Sc3RuAg2 (P4/mmm), -1% uniaxial strain along [001] / hybrid DFT (HSE06) / density of states N(E) averaged over approximately E_F ± 0.2 eV: 0.502 states/eV per atom / energy relative to the unstrained structure: 0.899 meV atom⁻¹ / uniaxial stress (tension positive): -0.973 GPa
ZnCd4S4Se (R3m), biaxially strained by +3.6% in the (0001) plane / hybrid DFT (HSE06) / theoretical minimum direct energy gap: 1.887 eV
SrAgAl6 (P4/mmm) / PET-OMat-S (machine-learned potential) / heat of formation: -0.15 eV atom⁻¹
LuRb3Br6 (R-3) / hybrid DFT (HSE06) / mean atomic volume: 41.7 A^3/atom
YKTe2 (P-3m1) / SG4 / ε(0): 13.5
Sr2TeBr2 (R-3m), uniaxially strained by +0.75% along [0001] / rev-vdW-DF2 (remark: without LO-TO splitting) / ω_max(Γ): 159 cm-1
ordered Al0.25Ga0.75O (C2) / r²SCANh / theoretical band gap: 3.51 eV
Rb2CsAs (Fm-3m) / DFT (r2SCAN) (remark: without LO-TO splitting) / ω_max(Γ): 87 cm-1
hexagonal cadmium(II) sulfide, biaxially strained by +1% in the (11-20) plane / Stillinger-Weber (force field) / mean atomic volume: 25.2 A^3/atom [measured: unstrained CdS (P63mc): volume 25.12 Å³/atom (diffraction)]
Ag2PdLiZr8 (I4/mmm), applied [100]–[001] shear of +3% / HSE12 / density of states N(E) averaged over approximately E_F ± 0.4 eV: 0.411 states/eV per atom / energy relative to the unstrained structure: 3.181 meV atom⁻¹ / shear component of the stress tensor: 1.679 GPa
InCuSiS4 (I-4) / DFT-PBEsol / minimum optical phonon frequency ω_min at the Γ point (imaginary modes negative): 83.79 cm-1 / mean high-frequency relative permittivity: 7.226 / isotropic average of the lattice thermal conductivity tensor at 300 K: 7.396 W/m·K / lattice thermal conductivity perpendicular to the c axis at 300 K: 6.686 W/m·K / κ_L,c(300 K): 8.817 W/m·K / directionally averaged lattice thermal conductivity at 300 K without isotope scattering: 7.433 W/m·K
MoTa2Si6 (C222) / DFT-PBEsol / bulk modulus K: 204 GPa